Formula & Symmetry & System & Functional & Remark & Result & observed \\
\hline
FeMnO7Sr3 & I4mm, tetragonal & fluorine substitutional on oxygen (F_O) (next to 1 Fe and 1 Mn), 1 in 28 & vdW-DF-cx & - & density of states within about 0.4 eV of the Fermi energy 0.241 states/eV per atom; maximum site-projected spin moment 3.127 Bohr magnetons & - \\
Li3Tl & Fm-3m, cubic & - & r2SCAN & - & unit-cell parameter a 6.640 Å & a = 6.671 Å (Fe3Al type (D0_3)) \\
β-USi2 & P6/mmm & - & SevenNet-0 (machine-learned potential) & - & mean atomic volume 18 Å³/atom & volume = 20.08 Å³/atom (diffraction) \\
CuSi4Zr2 & Cmcm, orthorhombic & - & PBEsol & - & density of states within about 0.4 eV of the Fermi energy 0.281 states/eV per atom & - \\
AlMg3Zn(110) surface & C2/m, monoclinic & 12.5 Å film & r2SCAN & - & surface energy per unit area 0.8 J/m² & - \\
Fe6Ge2P & P-62m & (10-10) surface, 5.5 Å film & PBEsol & - & vacuum work function 4.7 eV & - \\
Y2O2Se & I4/mmm & - & HSE03+SOC & - & mean atomic volume 18 Å³/atom & - \\
CuAgMnSiS4 & I-4 & - & HSE06 & - & theoretical band gap 2.5 eV & - \\
F8Lu2Sr & C2/m, monoclinic & - & PBEsol & - & mean atomic volume 13 Å³/atom & - \\
Pd3Ta(001) surface & P21/m, monoclinic & 9.0 Å film & HSE06 & - & theoretical band gap 0.0 eV & - \\
Mo3Nb2Ti & P4/mmm, tetragonal & - & r2SCAN & - & ΔEf -0.1 eV/atom & - \\
Ag4Ca5Zn(101) surface & P4/mmm, tetragonal & 14.3 Å film & BEEF-vdW & - & density of states within about 0.2 eV of the Fermi energy 0.709 states/eV per atom & - \\
Ba3Fe2O9Sc & P-3m1, trigonal & neutral vacant oxygen site (Va_O) (next to 1 Fe), 30-atom cell & OFR2 & - & density of states within about 0.4 eV of the Fermi energy 0.152 states/eV per atom; spin polarisation near the Fermi level -13.28 %; cell spin magnetic moment 15.99 Bohr magnetons; maximum site-projected spin moment 3.532 Bohr magnetons & - \\
TaTi3W4 & Cmm2, orthorhombic & - & OFR2 & - & density of states within about 0.2 eV of the Fermi energy 1.192 states/eV per atom & - \\
MnSb2Te4 & P-1, triclinic & copper substitutional on manganese (Cu_Mn) (site 2 of 2), 1 in 4 & PBEsol & not the ground state & unit-cell parameter a 4.199 Å; cell length b 7.172 Å; lattice parameter c 14.24 Å; average bond length at the dopant site (6 nearest neighbors) 2.780 Å; relative change in mean atomic volume -1.746 % & - \\
CuMoO4 & Cmcm & - & r2SCAN+rVV10 & - & mean atomic volume 12 Å³/atom & CuMoO4 (P-1): volume = 11.13 Å³/atom (diffraction) \\
Pb2SeSrTe2 & C2, monoclinic & - & r2SCAN & doubtful & hole conductivity effective mass (directional harmonic mean) 0.264 m_0 & - \\
BNi6Si2 & P31m, trigonal & - & HSE06 & - & density of states within about 0.4 eV of the Fermi energy 0.296 states/eV per atom & - \\
Cl6CsMnV & P312, trigonal & neutral copper interstitial (Cu_i), 27-atom cell & r2SCAN & - & spin polarisation near the Fermi level 85.65 %; cell spin magnetic moment 22 Bohr magnetons; maximum site-projected spin moment 4.545 Bohr magnetons & - \\
tetragonal Ba2O6TaY & - & calcium substitutional on yttrium (Ca_Y), 1 in 4 & HSE06 & doubtful: it includes the strain energy of another functional's geometry & energy of substitution 5.1 eV & - \\
O5Ti4 & I4/m, tetragonal & hydrogen substitutional on oxygen (H_O) (4-fold site), 1 in 20 & GFN1-xTB (tight binding) & - & density of states within about 0.4 eV of the Fermi energy 2.029 states/eV per atom & - \\
CrO4Sn(100) surface & I-4m2, tetragonal & 5.7 Å film & HSE06 & - & maximum site-projected spin moment 2.155 Bohr magnetons & - \\
Cu2Si2U(100) surface & I4/mmm, tetragonal & 3.9 Å film & HSE06 & - & magnetic moment 0.6 μ_B/atom & - \\
MgNi2Si2Y(11-20) surface & P-3m1, trigonal & 8.1 Å film & MGGAC & - & vacuum work function 4.2 eV & - \\